Calculated properties

According to r2SCAN meta-GGA, IrSbZr (space group F-43m) has a max. phonon frequency of 241 cm-1, a maximum ω_LO(Γ) of 225 cm-1, a centroid of the phonon DOS of 159 cm-1, a Debye characteristic temperature from the first moment of the phonon spectrum of 305 K, a largest gap in the phonon spectrum of 12 cm-1 and a vibrational zero-point energy of 29.5 meV atom⁻¹. In experiments on IrSbZr (F-43m), the Debye temperature is 297 K (polycrystal, 97% dense, from elastic constants, from ultrasonic sound speeds). According to r2SCAN+U, NiO13Te6 (space group R-3) has a max. phonon frequency of 788 cm-1, a maximum ω_LO(Γ) of 783 cm-1, a centroid of the phonon DOS of 327 cm-1, a Debye characteristic temperature from the first moment of the phonon spectrum of 627 K, a largest gap in the phonon spectrum of 45 cm-1 and a vibrational zero-point energy of 60.8 meV atom⁻¹. According to r2SCAN meta-GGA, Ag2Cr2NiSe6 (space group C2/m) (remark: may be too low, without LO-TO splitting) has a max. phonon frequency of 282 cm-1. According to r2SCAN meta-GGA, Sc2WO6 (space group P42/mnm) has a max. phonon frequency of 863 cm-1, a centroid of the phonon DOS of 377 cm-1, a Debye characteristic temperature from the first moment of the phonon spectrum of 724 K, a largest gap in the phonon spectrum of 46 cm-1, a vibrational zero-point energy of 70.2 meV atom⁻¹ and a c_V(298 K) of 0.455 J g⁻¹ K⁻¹. According to r2SCAN+U, Ba2CoO6Sb (space group I4/mmm) has a max. phonon frequency of 710 cm-1, a centroid of the phonon DOS of 296 cm-1, a Debye characteristic temperature from the first moment of the phonon spectrum of 567 K, a largest gap in the phonon spectrum of 59 cm-1, a vibrational zero-point energy of 55.0 meV atom⁻¹ and a c_V(298 K) of 0.373 J g⁻¹ K⁻¹. According to r2SCAN meta-GGA, orthorhombic OsB2 (space group Pmmn) has a max. phonon frequency of 860 cm-1, a centroid of the phonon DOS of 471 cm-1, a Debye characteristic temperature from the first moment of the phonon spectrum of 903 K, a largest gap in the phonon spectrum of 204 cm-1, a vibrational zero-point energy of 87.5 meV atom⁻¹ and a c_V(298 K) of 0.228 J g⁻¹ K⁻¹. When it is measured, the Debye temperature is 550 K. According to r2SCAN+rVV10, AsBi3S3Te3 (space group R3m) (remark: has imaginary modes; may be too low, without LO-TO splitting) has a max. phonon frequency of 248 cm-1. According to r2SCAN meta-GGA, alpha-Ga2O3 (space group R-3c) has a max. phonon frequency of 708 cm-1, a maximum ω_LO(Γ) of 705 cm-1, a centroid of the phonon DOS of 388 cm-1, a Debye characteristic temperature from the first moment of the phonon spectrum of 744 K, a largest gap in the phonon spectrum of 0 cm-1 and a vibrational zero-point energy of 72.1 meV atom⁻¹. As measured, Ga2O3 (C2/m) has a Debye temperature of 562 K (single crystal, from elastic constants measured by resonant ultrasound spectroscopy). At the r2SCAN+U level, FMn3O12Sr5 (space group P63/m) shows a max. phonon frequency of 869 cm-1, a centroid of the phonon DOS of 327 cm-1, a Debye characteristic temperature from the first moment of the phonon spectrum of 628 K, a largest gap in the phonon spectrum of 367 cm-1, a vibrational zero-point energy of 60.9 meV atom⁻¹ and a c_V(298 K) of 0.508 J g⁻¹ K⁻¹. At the r2SCAN meta-GGA level, FeLa3S7Si (space group P63) shows a max. phonon frequency of 561 cm-1, a maximum ω_LO(Γ) of 558 cm-1, a centroid of the phonon DOS of 203 cm-1, a Debye characteristic temperature from the first moment of the phonon spectrum of 389 K, a largest gap in the phonon spectrum of 97 cm-1 and a vibrational zero-point energy of 37.7 meV atom⁻¹. According to r2SCAN meta-GGA, O6SnTeZn (space group P321) has a max. phonon frequency of 795 cm-1, a centroid of the phonon DOS of 387 cm-1, a Debye characteristic temperature from the first moment of the phonon spectrum of 742 K, a largest gap in the phonon spectrum of 16 cm-1, a vibrational zero-point energy of 71.9 meV atom⁻¹ and a c_V(298 K) of 0.404 J g⁻¹ K⁻¹. At the r2SCAN+U level, MoNb2O6 (space group P2/c) shows a max. phonon frequency of 733 cm-1, a maximum ω_LO(Γ) of 733 cm-1, a centroid of the phonon DOS of 367 cm-1, a Debye characteristic temperature from the first moment of the phonon spectrum of 704 K, a largest gap in the phonon spectrum of 0 cm-1 and a vibrational zero-point energy of 68.2 meV atom⁻¹.